DFT results

[PET-OMat-S (machine-learned potential)] VW₂N₃ (R32), +2.4% biaxial strain in the (0001) plane: mean atomic volume = 10.2 Å³ per atom
[DFT (PBE)] InSc₃AlN₅ (R3m): mean atomic volume = 11.2 Å³ per atom
[DFT (PBEsol)] Pt₃Pd₂Ge₂Si₃ (Cmmm): mean atomic volume = 14.7 Å³ per atom
[DFT (PBEsol)] In₃Cu₅O₄ (Cm), at 3 GPa: mean atomic volume = 15.0 Å³ per atom
[BLYP] Al2NP (R3m), +1.6% uniaxial strain along [1-100]: mean atomic volume = 16.3 Å³ per atom
[DFT (r2SCAN)] L12 LaPd3 (Pm-3m): mean atomic volume = 18.6 Å³ per atom [experiment: volume 18.85 Å³/atom (diffraction)]
[DFT (r2SCAN)] MgS (P6₃mc), +2% biaxial strain in the (0001) plane: mean atomic volume = 23.2 Å³ per atom [experiment: unstrained MgS (Fm-3m): volume 17.61 Å³/atom (diffraction)]
[WC] Li₂Lu (Fd3̄m): mean atomic volume = 21.6 Å³ per atom
[DFT (LDA)] Li₂N₂S₃O₃ (C2), +1% uniaxial strain along [100]: mean atomic volume = 12.6 Å³ per atom
[DFT (PBE)] K₂Mg₂SbBi (P4mm): mean atomic volume = 33.5 Å³ per atom
[DFT (PBEsol)] erlichmanite (OsS₂): mean atomic volume = 14.7 Å³ per atom [experiment: volume 14.79 Å³/atom (diffraction)]
[PET-OMAD-S (machine-learned potential)] 8H-SiC (P6₃mc), +1% biaxial strain in the (0001) plane: mean atomic volume = 10.5 Å³ per atom [experiment: unstrained SiC (8-layer polytype, P63mc): volume 10.34 Å³/atom (diffraction)]
[MACE-MPA-0 (machine-learned potential)] ErSi₂ (P6/mmm), +1% uniaxial strain along [0001]: mean atomic volume = 18.9 Å³ per atom
[GFN1-xTB (tight binding)] WMo2S6 (Cm), -1.5% uniaxial strain along [010] (remark: doubtful: it relaxed to a cell whose proportions differ from the given one's by over 8%): mean atomic volume = 17.2 Å³ per atom
[PET-OMat-S (machine-learned potential)] In₄Ga₂P₃As₃ (Cm), +1% uniaxial strain along [001]: mean atomic volume = 26.1 Å³ per atom
[PET-OMat-S (machine-learned potential)] Co9Pd (Amm2): mean atomic volume = 11.3 Å³ per atom